{"formula": "K₂TaSbO₆", "sg": "P4/mmm, no. 123", "case": "N_O (next to 1 Sb and 1 Ta), 16.7% N", "xc": "TPSS", "calculated maximum bandgap in the neighbourhood of the Fermi energy [eV]": 0.369}
{"formula": "Cd2Zn3S3Te2", "sg": "R3m", "xc": "HSE06", "calculated maximum bandgap in the neighbourhood of the Fermi energy [eV]": 1.397, "calculated gap between the highest occupied and lowest unoccupied levels [eV]": 1.397}
{"formula": "ordered Si₀.₅Ge₀.₅", "sg": "R3̄m, no. 166", "case": "Ge_Si⁰, 64-atom cell", "xc": "HSE06@PBE", "calculated maximum bandgap in the neighbourhood of the Fermi energy [eV]": 1.024, "calculated gap between the highest occupied and lowest unoccupied levels [eV]": 1.024, "measured": "Si0.5Ge0.5 (alloy, amorphous): optical gap 1.43 eV (film, hydrogenated a-Si,Ge:H, about 50 at.% Ge, magnetron sputtered, Tauc plot)"}
{"formula": "BaPbTi₂O₆", "sg": "Imm2, no. 44", "xc": "PBE0", "calculated maximum bandgap in the neighbourhood of the Fermi energy [eV]": 4.486, "calculated gap between the highest occupied and lowest unoccupied levels [eV]": 4.486}
{"formula": "ordered W₀.₅Mo₀.₅Se₂", "sg": "P6̄m2, no. 187", "case": "vanadium at the Mo position, under +2.4% of biaxial strain in the (0001) plane, 1 in 4", "xc": "PBE+D3(BJ)", "calculated maximum bandgap in the neighbourhood of the Fermi energy [eV]": 0.662, "calculated gap between the highest occupied and lowest unoccupied levels [eV]": 0.000, "measured": "W0.5Mo0.5Se2 (monolayer, P63/mmc): optical gap 1.63 eV (monolayer, 12 K, photoluminescence)"}
{"formula": "InN", "sg": "F-43m", "case": "neutral N vacancy, 32-atom cell", "xc": "r2SCAN", "calculated maximum bandgap in the neighbourhood of the Fermi energy [eV]": 1.218, "calculated gap between the highest occupied and lowest unoccupied levels [eV]": 0.000, "measured": "undoped InN (zincblende, F-43m): band gap 0.61 eV (direct)"}
{"formula": "4H-SiC", "sg": "P63mc", "case": "P substituting for Si (site 2 of 2), 1 in 16", "xc": "PBEsol", "calculated maximum bandgap in the neighbourhood of the Fermi energy [eV]": 1.830, "calculated gap between the highest occupied and lowest unoccupied levels [eV]": 0.000, "measured": "undoped SiC (4H, P63mc): band gap 3.25 eV (indirect)"}
{"formula": "Ga2AlN3", "sg": "I-4m2", "case": "neutral N vacancy (next to 4 Ga), 30-atom cell", "xc": "revPBE+D3(BJ)", "calculated maximum bandgap in the neighbourhood of the Fermi energy [eV]": 1.923, "calculated gap between the highest occupied and lowest unoccupied levels [eV]": 0.028, "measured": "Ga2AlN3 (alloy, P63mc): band gap 4.09 eV (film, photoluminescence peak)"}
{"formula": "alpha-trisilicon tetranitride", "sg": "P31c, no. 159", "xc": "HSE06", "calculated maximum bandgap in the neighbourhood of the Fermi energy [eV]": 6.127, "calculated gap between the highest occupied and lowest unoccupied levels [eV]": 6.127, "measured": "optical gap 5.6 eV (powder, diffuse reflectance edge)"}
{"formula": "HfZrSi₂O₈", "sg": "I4̄m2, no. 119", "xc": "SCAN", "calculated maximum bandgap in the neighbourhood of the Fermi energy [eV]": 5.222, "calculated gap between the highest occupied and lowest unoccupied levels [eV]": 5.222}
{"formula": "MgZn3O4", "sg": "Amm2", "case": "N substituting for O (next to 1 Mg and 3 Zn), 1 in 16", "xc": "LDA", "calculated maximum bandgap in the neighbourhood of the Fermi energy [eV]": 1.132, "calculated gap between the highest occupied and lowest unoccupied levels [eV]": 0.000, "measured": "MgZn3O4 (alloy, P63mc): band gap 3.83 eV (film, optical absorption)"}
{"formula": "PtSe₂ (platinum(IV) selenide)", "case": "2D slab", "xc": "PBEsol", "calculated maximum bandgap in the neighbourhood of the Fermi energy [eV]": 1.371, "calculated gap between the highest occupied and lowest unoccupied levels [eV]": 1.371}
{"formula": "Na₃PaF₈ (sodium octafluoroprotactinate)", "sg": "I4/mmm, no. 139", "case": "O_F, 6.25% O", "xc": "HSE06", "remark": "doubtful", "calculated maximum bandgap in the neighbourhood of the Fermi energy [eV]": 3.554}
{"formula": "HfZrGe₂O₈", "sg": "I4̄, no. 82", "case": "V_Ge⁰ (site 1 of 2), 24-atom cell", "xc": "HSE06@PBE", "calculated maximum bandgap in the neighbourhood of the Fermi energy [eV]": 3.241, "calculated gap between the highest occupied and lowest unoccupied levels [eV]": 2.131, "cell spin magnetic moment [μ_B]": 4, "max. atomic spin moment ms [μ_B]": 0.432}
{"formula": "matlockite-type SrFBr", "case": "S_Br, 1 in 8", "xc": "r2SCAN", "calculated maximum bandgap in the neighbourhood of the Fermi energy [eV]": 3.869, "calculated gap between the highest occupied and lowest unoccupied levels [eV]": 1.327}
{"formula": "GaS (gallium monosulfide)", "case": "V_Ga⁰ in a sheet, 36-atom cell", "xc": "HSE06", "calculated maximum bandgap in the neighbourhood of the Fermi energy [eV]": 2.126, "calculated gap between the highest occupied and lowest unoccupied levels [eV]": 0.234, "max. atomic spin moment ms [μ_B]": 0.183}